Q: What does SevenNet-l3i5 (machine-learned potential) give for hexagonal MgCo6Ga6 (P6/mmm, hexagonal) (remark: without LO-TO splitting)?
A: The ω_max(Γ) is 309 1/cm.

Task: estimate the PET-OMAD-S+D3(BJ) (machine-learned potential) result for W2Mo2Se7Te (Pm) (remark: without LO-TO splitting).
Answer: ω_max(Γ) 354 1/cm

Task: estimate the GGA-PBEsol result for NbVO5 (Cm) (+1.6% biaxial strain in the (001) plane) (remark: without LO-TO splitting).
Answer: ω_max(Γ) 937 1/cm

Q: What does MACE-MPA-0 (machine-learned potential) give for an ultrathin sheet of MoTe2 (molybdenum ditelluride) (biaxially strained in plane by +0.5%) (remark: without LO-TO splitting)?
A: The ω_max(Γ) is 268 1/cm.

Task: estimate the DFT-LDA result for hexagonal-diamond germanium (P63/mmc, hexagonal) (remark: without LO-TO splitting).
Answer: ω_max(Γ) 294 1/cm
When it is measured, the highest zone-centre phonon is 299 cm⁻¹ (4-layer polytype, powder, Raman).

Task: estimate the SevenNet-l3i5 (machine-learned potential) result for Bi2TiCoO6 (Fm-3m) (remark: without LO-TO splitting).
Answer: ω_max(Γ) 755 1/cm

Task: estimate the DFT-LDA result for IrInBi (F-43m) (remark: without LO-TO splitting).
Answer: ω_max(Γ) 136 1/cm

Q: What does MACE-MPA-0 (machine-learned potential) give for cubic PtZnAl (F-43m, cubic) (remark: without LO-TO splitting)?
A: The ω_max(Γ) is 234 1/cm.

Q: What does GGA-PBEsol give for cubic HfPb (Pm-3m, cubic) (remark: without LO-TO splitting)?
A: The ω_max(Γ) is 119 1/cm.

Task: estimate the GGA-PBE result for tetragonal HfO2 (hafnium oxide) (P42/nmc, tetragonal) (under an applied pressure of 8 GPa) (remark: without LO-TO splitting).
Answer: ω_max(Γ) 682 1/cm
Measurements on HfO2 (P21/c) at ambient pressure find a highest zone-centre phonon of 773 cm⁻¹ (Raman scattering).

Q: What does Tersoff (force field) give for wurtzite gallium arsenide (-1% isotropic strain within the (10-10) plane) (remark: without LO-TO splitting)?
A: The ω_max(Γ) is 355 1/cm.
Measurements on GaAs (P63mc) find a highest zone-centre phonon of 267 cm⁻¹ (nanostructure, Raman scattering at room temperature).

Task: estimate the MEAM (force field) result for hcp yttrium (under uniaxial strain of -1.5% in the [11-20] direction) (remark: without LO-TO splitting).
Answer: ω_max(Γ) 140 1/cm

Q: What does MACE-MPA-0 (machine-learned potential) give for tetragonal SiHfCN (P4/mmm, tetragonal) (remark: without LO-TO splitting)?
A: The ω_max(Γ) is 466 1/cm.

Task: estimate the GGA-PBEsol result for rhombohedral KScO2 (R-3m, rhombohedral) (remark: without LO-TO splitting).
Answer: ω_max(Γ) 520 1/cm

Task: estimate the DFT-LDA result for SnSi7 (P-43m) (+1% biaxial strain in the (001) plane, other dimensions held) (remark: without LO-TO splitting).
Answer: ω_max(Γ) 475 1/cm

Q: What does GGA-PBEsol give for cinnabar-type mercury telluride ((0001)-plane biaxial strain: +2.25%, cell clamped out of plane) (remark: without LO-TO splitting)?
A: The ω_max(Γ) is 165 1/cm.
As measured, HgTe (zinc blende, F-43m) has a highest zone-centre phonon of 116 cm⁻¹ (film, 1.5 K, resonant Raman scattering).

Q: What does GGA-PBEsol give for cubic TiN (titanium nitride) (Fm-3m, cubic) (same cell size and shape as ZrN) (remark: without LO-TO splitting)?
A: The ω_max(Γ) is 269 1/cm.

Q: What does GGA-PBE give for an ultrathin sheet of GeSe (germanium selenide) (biaxially strained in plane by +2%) (remark: without LO-TO splitting)?
A: The ω_max(Γ) is 236 1/cm.

Q: What does MACE-MPA-0 (machine-learned potential) give for rhombohedral Ti2Nb2MoC5 (R-3m, rhombohedral) (remark: without LO-TO splitting)?
A: The ω_max(Γ) is 682 1/cm.

Q: What does GGA-PBEsol give for tetragonal PtS (platinum(II) sulfide) (P42/mmc, tetragonal) ((100)-plane biaxial strain: +1.5%, cell clamped out of plane) (remark: without LO-TO splitting)?
A: The ω_max(Γ) is 448 1/cm.

Task: estimate the SevenNet-0 (machine-learned potential) result for RbScCuN2 (P-4m2) (remark: without LO-TO splitting).
Answer: ω_max(Γ) 476 1/cm

Task: estimate the GGA-PBEsol result for gamma-triphosphorus pentanitride (Imm2, orthorhombic) (under uniaxial strain of -3.6% in the [001] direction) (remark: without LO-TO splitting).
Answer: ω_max(Γ) 1162 1/cm

Task: estimate the GGA-PBE result for rutile WO2 (P42/mnm) (remark: without LO-TO splitting).
Answer: ω_max(Γ) 701 1/cm

Q: What does PET-MAD-S 1.6 (machine-learned potential) give for B2 ruthenium monosilicide (+3% isotropic strain within the (110) plane) (remark: without LO-TO splitting)?
A: The ω_max(Γ) is 267 1/cm.